[PBE] AgPd (space group No. 156), -2.4% equibiaxial strain in (11-20): cell length a = 2.818 Å, lattice constant c = 9.150 Å, ρ_calc = 11.01 g/cm^3, average nearest-neighbor distance = 2.784 Å, minimum distance from Pd to its nearest neighbors = 2.764 Å, longest Pd–X distance (X = first-shell neighbor) = 2.936 Å
[PBEsol+D3(BJ)] Al2Ba (space group No. 227): average DOS within approximately ±0.2 eV of the Fermi level = 0.544 states/eV per atom, GH = 37.68 GPa, aggregate Young's modulus Y (VRH) = 90.98 GPa, elastic modulus C11 = 101.2 GPa, elastic modulus C12 = 27.09 GPa, elastic modulus C44 = 38.11 GPa
[PBE] K2NbO6Ta (space group No. 160), +2.25% equibiaxial strain in (0001), other strain components zero (remark: doubtful): hole effective mass mh* harmonically averaged over directions = 1.718 m_0
[PET-OMat-S (machine-learned potential)] L12 FePd3 (space group No. 221), -1.2% equibiaxial strain in (001): strain energy per atom = 2.371 meV per atom, average in-plane normal stress (+ tensile, − compressive) = -2.174 GPa
[LDA] Ag2CoCu5 (space group No. 156): net spin moment = 0.21 μB per atom
[CHGNet 0.3.0 (machine-learned potential)] Mn2O5Sr2 (space group No. 123), initial space group Cmmm (remark: not the ground state): total-energy difference E − E_Pbam = 50.26 meV per atom
[SevenNet-0 (machine-learned potential)] MgMnS2 (space group No. 160) (remark: not the ground state): atomic volume = 22.6 Å³/atom
[SevenNet-l3i5 (machine-learned potential)] Pt8GeSi7 (space group Pm): atomic volume = 15.6 Å³/atom
[WC] TiSSe (space group P3m1), on the lattice of HfSSe (remark: doubtful: the gap is so narrow that the bands may be crossed or inverted): computed E_gap = 0.12 eV
[PBEsol] In2GaAlO6 (space group Cm) (remark: without LO-TO splitting): highest Γ-point phonon frequency = 747 1/cm
[r2SCAN] tantalum nitride (space group No. 186): average DOS within approximately ±0.2 eV of the Fermi level = 0.172 states/eV per atom, mean Fermi speed = 2.561 10⁵ m/s
[CHGNet 0.3.0+D3(BJ) (machine-learned potential)] F4KMnRb (space group No. 107): elastic modulus C44 = 9.46 GPa, VRH Poisson's ratio = 0.337, polycrystalline longitudinal elastic wave velocity vl = 4.305 km s⁻¹, transverse acoustic velocity vT in polycrystalline form = 2.133 km s⁻¹, Debye temperature derived from elastic moduli = 274.9 K
[PBE+D3(BJ)] AlAs6B5 (space group No. 38), pressure: 1 GPa (remark: doubtful): average DOS within approximately ±0.4 eV of the Fermi level = 0.084 states/eV per atom
[r2SCAN] FeS3Y (space group No. 221), with the lattice vectors of LaFeS3: net spin moment = 0.66 μB per atom
[PBE] indium antimonide (space group No. 59), [100] axis strained uniaxially by -2.25%: average DOS within approximately ±0.2 eV of the Fermi level = 0.412 states/eV per atom
[MS2] strontium zirconate (space group No. 74) (remark: doubtful: it includes the strain energy of another functional's geometry): E_form = -3.49 eV/atom; vs expt.: SrZrO3 (orthorhombic perovskite, Pnma): formation enthalpy -1768 kJ/mol (powder, 298.15 K, emf third-law analysis combined with binary oxide data)
[PBE] double perovskite strontium copper tellurate: largest local spin magnetic moment μ_spin = 0.738 Bohr magnetons; vs expt.: ordered moment 0.69 μB (for Cu, at 1.5 K, by neutron diffraction)
[MACE-MPA-0 (machine-learned potential)] monoclinic HfO2 (space group P21/c), -1.5% biaxial strain in the (100) plane, other dimensions held: strain energy per atom = 8.436 meV per atom, average in-plane normal stress (+ tensile, − compressive) = -7.924 GPa
[PBEsol] CHf2Mo2N3 (space group No. 187), [11-20] axis strained uniaxially by +3%: average DOS within approximately ±0.2 eV of the Fermi level = 0.495 states/eV per atom, strain energy per atom = 10.83 meV per atom, uniaxial stress (+ tensile, − compressive) = 10.38 GPa
[r²SCAN+D3(BJ)] S7SeSn2Zr2 (space group No. 156), pressure: 1 GPa: hole effective mass mh* harmonically averaged over directions = 0.336 m_0
[r2SCAN] Si3Sn (space group No. 31): lowest zone-centre optic mode frequency (negative when imaginary) = 57.80 1/cm
[PBE+U] Ba2NiO6Sb (space group No. 225): computed gap between occupied and unoccupied bands at the sampled k-points (may overestimate the band gap, reported as 0 below 0.1 eV) = 0.00 eV
[PET-OMat-S (machine-learned potential)] Ti3ZrNb2N6 (space group P3m1): lowest zone-centre optic mode frequency (negative when imaginary) = 92.14 1/cm
[HSEsol] AlInO3 (space group No. 167), with the lattice vectors of YAlO3: computed minimum vertical band gap = 3.405 eV
[PBEsol] B2CrW (space group No. 38), +2.4% equibiaxial strain in (100): atomic volume = 9.6 Å³/atom
[MACE-MPA-0 (machine-learned potential)] delta-Ga3Ni5: atomic volume = 11.9 Å³/atom; vs expt.: volume 11.92 Å³/atom (diffraction)
[HSE06] SiGe (space group Imm2): computed E_gap = 1.01 eV; vs expt.: Si0.5Ge0.5 (alloy, amorphous): optical gap 1.45 eV (film, hydrogenated a-Si,Ge:H, about 50 at.% Ge, glow discharge, Tauc plot)
[LDA] Pt3Al7 (space group Im-3m), -3% biaxial strain in the (110) plane (remark: doubtful): strain energy per atom = 20.06 meV per atom
[PBE] stannous fluoride (space group No. 136): average nearest-neighbor distance = 2.404 Å, cell length a = 5.552 Å, lattice constant c = 3.855 Å, minimum Sn–neighbor distance d_min = 2.404 Å
[PBEsol] TaTiW6 (space group No. 47): E_form = -0.08 eV/atom
[HSE06@PBE] MgO2Zn (space group No. 99), [001] axis strained uniaxially by +1.5%: computed minimum vertical band gap = 4.527 eV; vs expt.: MgO2Zn (alloy, P63mc): band gap 4.5 eV (film)
[WC] B2 NbRu: average DOS within approximately ±0.2 eV of the Fermi level = 1.567 states/eV per atom, mean Fermi speed = 3.383 10⁵ m/s